Simulation summary

When Hg2Co12Si16O41Cl8 [Cm] is calculated with r2SCAN+U+rVV10, the volumetric mass density is 3.87 g/cm^3 and the ΔE vs. competing phases is 36 meV per atom. When BaSrGeO4 [P2_12_12_1] is calculated with r²SCAN, the hydrogenic donor binding energy is 37.9 meV, the donor Bohr radius is 12.4 Å and the static dielectric constant for point-charge screening is 15.6. When W2Se3S4 [C2] is calculated with r2SCAN+rVV10, the enthalpy of formation is -0.57 eV per atom. When KCuO2 [Cmcm] is calculated with G0W0 with the Bethe-Salpeter equation (from r2SCAN) (remark: estimated for the indirect exciton, with the direct one at 1.57 eV), the calculated optical gap E_opt from G_0W_0 plus the Bethe-Salpeter equation is 1.17 eV. We ran the Hubbard-I limit (on PBEsol, with multiplets scaled to measurement) on RbK2TmV2O8 [P-3m1] and found that its f-ion oxidation state (Hubbard-I) is 3 and its Hubbard-I charge-transfer energy Δ_CT (filled bands → f shell) is 5.5 eV. When Ba5Sr7Sc2In2Ir4O24 [P2] is calculated with r²SCAN, the average volume per atom is 14.6 A^3/atom. We ran r²SCAN on CuZn2AlTe4 [I-42m] and found that its volumetric mass density is 5.43 g/cm^3 and its energy of cohesion is 2.94 eV per atom. When AgAuSe [C2/m] is calculated with r²SCAN, the shear modulus is 8 GPa and the Young modulus is 22 GPa. We ran r²SCAN on GdYBiSc3O6(O2)3 [P1] (remark: the magnetic order is undecided) and found that its largest atomic magnetic moment is 6.83 μB, its magnetization is 0.37 T and its energy by which FM order is favored over the best competing order is -1 meV per magnetic atom. We ran r²SCAN on a neutral nitrogen vacancy defect (Vac_{N}) in Ni13Pd4PtIn6N4 [Pmm2] and found that its vacancy-induced change in total magnetic moment is -0.97 μB. When K2NaVSe4 [Fddd] is calculated with r2SCAN+rVV10, the enthalpy of formation is -1.16 eV per atom. We ran the study of a defect (r2SCAN, along one configuration coordinate) on substitutional phosphorus on the sulfur site (P_{S}) in Be4SeS3 [Pmn2_1] and found that its acceptor emission bandwidth at RT is 0.44 eV and its Huang–Rhys parameter S of the defect center is 7.0. We ran r²SCAN on MgCuGaSn3As6 [P2_1] and found that its compression modulus is 57 GPa. When Ti3W4C7 [R3] is calculated with r²SCAN, the shear modulus is 215 GPa and the Young modulus is 530 GPa. When the Cs2BaSiO4(111) surface [C2/m] is calculated with LDA (remark: perhaps lowered by a distortion), the surface energy is 0.52 J m-2. We ran r²SCAN on CsAlSi3As4 [P2] and found that its enthalpy of formation is -0.37 eV per atom. We ran r2SCAN+rVV10 on Cd3TeS2 [Fdd2] and found that its enthalpy of formation is -0.67 eV per atom. We ran DD-r2SCANH with spin-orbit coupling on LuCdAsSe [P3m1] and found that its calculated E_g is 1.78 eV. When Na3Li8CuAl12O24 [R-3m] is calculated with HSE06, the enthalpy of formation is -2.73 eV per atom. We ran r²SCAN on Re4TcC3 [P-6m2] and found that its average volume per atom is 11.1 A^3/atom. We ran r2SCAN+rVV10 on the Cs4MgSe3(100) surface [P-1] (remark: about 0.8 eV less on a face of like energy) and found that its ionisation potential from a semi-local functional is 3.73 eV and its χ (semilocal DFT) is 1.09 eV. We ran HSE06 on LuPaZrO6 [C2/c] and found that its calculated E_g is 4.84 eV. When Ga7Se10 [C2] is calculated with r2SCAN+rVV10, the enthalpy of formation is -0.66 eV per atom. Measurements on SrGe2 (P-3m1) find a volume of 25.11 Å³/atom (diffraction). We ran r2SCAN+rVV10 on trigonal SrGe2 and found that its average volume per atom is 25.0 A^3/atom. We ran r²SCAN on Li6MgHf2Zr2N8 [R-3m] and found that its volumetric mass density is 6.10 g/cm^3, its ΔE vs. competing phases is 7 meV per atom and its energy of cohesion is 5.27 eV per atom. When HgZn6O7 [C2] is calculated with r²SCAN, the ion-clamped dielectric constant (r²SCAN) is 4.86. We ran r²SCAN on Ni2Rh2Ga3Sn2 [P4/nmm] and found that its enthalpy of formation is -0.34 eV per atom. When Na2Sc24Sb6N21 [C2/m] is calculated with r²SCAN, the enthalpy of formation is -1.79 eV per atom. We ran r²SCAN on BaLaPd6 [P4/mmm] and found that its average volume per atom is 19.3 A^3/atom. We ran r²SCAN on HfFePt2 [I4/mmm] and found that its average volume per atom is 15.6 A^3/atom. We ran r2SCAN+rVV10 on La2PtSe2 [Pnma] and found that its volumetric mass density is 7.62 g/cm^3, its ΔE vs. competing phases is 124 meV per atom and its energy of cohesion is 5.83 eV per atom. We ran r²SCAN on HfZrO4 [Cmmm] and found that its shear modulus is 103 GPa and its Young modulus is 268 GPa.